Calculated properties

Formula & Space group & Case & experiment & Theory & Remark & Result \\
\hline
tetragonal NiSnPF & P4/mmm & at 12 GPa & - & hybrid DFT (HSE06) & doubtful: the cells may be in different spin or electronic states, so their differences needn't come from the stated change & largest atomic spin magnetic moment 0.852 μ_B \\
rhombohedral FeRuBi₂O₆ & R3 & (0001)-plane biaxial strain: +2% & - & DFT-PBE & - & total magnetic moment per atom 0.60 Bohr magnetons per atom \\
trigonal MgGeN₂ & P3m1 & at 2 GPa & - & DFT-PBEsol & - & lowest ω_opt(Γ) (< 0 if imaginary) 152.4 cm-1 \\
orthorhombic SnSiO₄ & Cmmm & +2.4% equibiaxial strain in (010), other strain components zero & - & HSEsol & - & calculated VBM–CBM gap 3.26 eV \\
trigonal PbSi₂C₂Sn & P3m1 & -3.6% axial strain in the [0001] direction & - & rev-vdW-DF2 & - & density of states within about 0.4 eV of the Fermi energy 0.262 states/eV per atom; longitudinal stress in uniaxial tension (+) or compression (−) -4.906 GPa \\
L10 ZnNi & P4/mmm & (001)-plane biaxial strain: -1.6% & unstrained ZnNi (P4/mmm): volume = 12.19 Å³/atom (diffraction) & PET-OMAD-S (machine-learned potential) & - & mean atomic volume 11.4 Å³ per atom \\
tetragonal AlCoAg₂ & P4/mmm & at 2 GPa & - & WC & - & average electron speed at the Fermi level 3.154 10⁵ m/s \\
tetragonal Mg₂GeSiN₄ & I4̄ & at 10 GPa & - & DFT-PBEsol & - & relative volume change -5.335 % \\
monoclinic Sn₃Si₅Ge₈ & Cm & Cm-ordered, unlike-pair fraction 46% & - & DFT-PBE & - & D_calc 4.510 g/cm^3; ⟨dNN⟩ 2.470 Å; length of lattice vector a 13.69 Å; unit-cell edge length b 4.122 Å; lattice parameter c 14.29 Å; conventional-cell β 100.0 ° \\
monoclinic ZrTaTe₄ & P2/m & - & - & PW91 & doubtful: it includes the strain energy of another functional's geometry & E_f -0.59 eV atom⁻¹ \\
monoclinic PtHfS₄ & P2/m & - & - & DFT (LDA) & - & direction-averaged hole mass mh (harmonic mean) 0.557 m_e \\
tetragonal HgMgS₂ & P4/mmm & - & - & DFT-PBEsol & - & mean atomic volume 19.2 Å³ per atom \\